ordered In₀.₅Ga₀.₅Te₀.₅Se₀.₅ [P2/m, monoclinic], at p = 1 GPa by r2SCAN -> electronic DOS in a window of about ±0.4 eV centered on the Fermi energy 0.346 states/eV per atom
SrAl₂HfO₆ [R32, rhombohedral], at p = 8 GPa by r2SCAN -> volume 9.8 Å³ per atom
TiSSe, sheet, on the lattice of ZrSSe by HSE06 -> computed min. direct gap 1.022 eV
Sn₃N₄ [P31c, trigonal] by r2SCAN (remark: doubtful) -> reciprocal of the direction-averaged inverse hole effective mass 1.518 mₑ
ZnIn2Se4 [I-4] by MACE-MPA-0 (machine-learned potential) -> volume 28.6 Å³ per atom [measured: volume 26.60 Å³/atom (diffraction)]
Sr2ZnH6 [I4/mmm] by PET-MAD-S 1.6 (machine-learned potential) -> bulk modulus 41 GPa
ordered Sn₀.₂₅Si₀.₇₅ [P3m1, trigonal] by GFN1-xTB (tight binding) (remark: without LO-TO splitting) -> highest phonon wavenumber at q = 0 (without LO–TO splitting) 448 cm^-1
GaSBr, two-dimensional (2D) nanosheet by vdW-DF-cx -> VBM depth below vacuum 6.20 eV